Simulation summary

1. CaCuYZn (No. 216): DFT-r2SCAN density ρ 4.850 g/cm^3, average nearest-neighbor distance 3.061 angstrom, cell length a 7.069 angstrom, ⟨dNN⟩ (Zn site, 8-fold coordination) 3.061 angstrom
2. AsAuSr₂ (No. 225): vdW-DF3-opt1 atomic volume 27 Å³ per atom
3. ordered Al₁.₅Ga₀.₅O₃ (No. 7), +1% uniaxial strain along [010]: DFT-HSE06 calculated Eg^dir 6.343 eV; vs observed: Al1.5Ga0.5O3 (alloy, R-3c): band gap = 7.88 eV (film, XPS energy-loss onset)
4. ordered Ba₀.₂₅Ca₀.₇₅Te (No. 221): DFT-r2SCAN hole effective mass (harmonic mean over directions) 0.366 mₑ
5. HfInTi₂ (No. 123): PBEsol+DMFT largest screened d-shell local moment in the paramagnetic phase 0.260 Bohr magnetons, largest unscreened (instantaneous) d-shell local moment 1.670 Bohr magnetons, mass enhancement m*/m 1.215
6. Al₄BP₅ (No. 160): DFT-PBEsol formation energy -0.4 eV/atom
7. ZrTa3Si2 (Fmm2): PET-OMat-S (machine-learned potential) (remark: without LO-TO splitting) maximum zone-center phonon frequency (no LO-TO splitting) 400 cm-1
8. BiP3S2Te4 (R3m): r2SCAN+D3(BJ) formation energy 0.1 eV/atom
9. post-perovskite GeMgO₃ (No. 63): DFT-r2SCAN atomic volume 9 Å³ per atom; vs observed: GeMgO3 (C2/c): volume = 10.88 Å³/atom (293 K, diffraction)
10. Zn5S2Se2Te (R3m): DFT-HSE06 electron effective mass 0.16 mₑ
11. ordered Bi₂Te₁.₅S₁.₅ (No. 31), +1.5% shear strain between [010] and [100]: r2SCAN+D3(BJ) average nearest-neighbor distance 2.756 angstrom, shortest Te–neighbor distance in the first coordination shell 2.896 angstrom, largest Te–ligand distance in the first coordination shell 3.360 angstrom
12. KHgF (P4/nmm): DFT-HSE06 (remark: doubtful: it relaxed to a cell whose proportions differ from the given one's by over 8%) formation energy -1.8 eV/atom
13. C₂NbTi (No. 123): DFT (LDA) D(E) averaged from about 0.2 eV below to about 0.2 eV above EF 0.312 states/eV per atom, average vF 6.356 10⁵ m/s
14. delta′-NNb, +0.8% uniaxial strain along [0001]: SevenNet-l3i5 (machine-learned potential) (remark: without LO-TO splitting) maximum zone-center phonon frequency (no LO-TO splitting) 644 cm-1
15. RuSi (No. 129), on the lattice of PtSi: r2SCAN+SOC D(E) averaged from about 0.2 eV below to about 0.2 eV above EF 0.675 states/eV per atom, maximum local spin moment 0.703 Bohr magnetons, maximum absolute site-resolved orbital moment m_orb 0.005 Bohr magnetons
16. Cu₂Nb (No. 191): DFT-r2SCAN (remark: doubtful) phonon-induced electrical resistivity parallel to the basal plane at 300 K 33.49 μΩ·cm
17. Al₃Ga₂InN₆ (No. 8), +3% biaxial strain in the (001) plane: DFT-PBEsol strain energy 24.18 meV atom⁻¹, average in-plane normal stress (+ tensile, − compressive) 10.71 GPa
18. AlO₄V (No. 216): r2SCAN-L formation energy -2.8 eV/atom
19. In3AlN3P (P3m1): HISS+SOC atomic volume 16 Å³ per atom
20. AuCoS₂ (No. 166): DFT-r2SCAN lowest optical phonon frequency at Γ (imaginary shown as negative) 93.09 cm-1
21. ScZr₃ (No. 123): WC D(E) averaged from about 0.2 eV below to about 0.2 eV above EF 1.580 states/eV per atom, average vF 2.407 10⁵ m/s
22. HfMoPdTi (No. 216): DFT-PBEsol intrinsic resistivity at 300 K 11 μΩ·cm
23. ordered Nb₀.₂₅Ta₀.₇₅ (No. 123), on the lattice of NbMo3: DFT-PBEsol D(E) averaged from about 0.2 eV below to about 0.2 eV above EF 1.199 states/eV per atom, average vF 5.833 10⁵ m/s
24. AlNbO₄ (No. 13), -2% biaxial strain in the (100) plane: DFT-HSE06 calculated band gap Eg 4.9 eV
25. NbNi₂TiZn₂ (No. 164), -2% uniaxial strain along [1-100]: DFT-r2SCAN average Poisson strain 0.572 %
26. Ag₂GaRh (No. 123): DFT-PBEsol formation energy -0.2 eV/atom
27. Mo₃NiTa₂ (No. 166), on the lattice of Ta2V3Ni: HSE03+SOC calculated band gap Eg 0.0 eV
28. Ca₄FH₇ (No. 215): MS2 electron effective mass 0.63 mₑ
29. TiW₃ (No. 123): RPA@r2SCAN formation energy 0.0 eV/atom
30. rock-salt BaO (No. 225), +1.6% uniaxial strain along [001]: DFT-HSE06 atomic volume 21 Å³ per atom
31. Ga7PBi6 (I-4m2): MACE-MPA-0 (machine-learned potential) (remark: without LO-TO splitting) maximum zone-center phonon frequency (no LO-TO splitting) 269 cm-1
32. Bi₃S₃Te₂ (No. 139): DFT (LDA) (remark: doubtful: it includes the strain energy of another functional's geometry) formation energy -0.1 eV/atom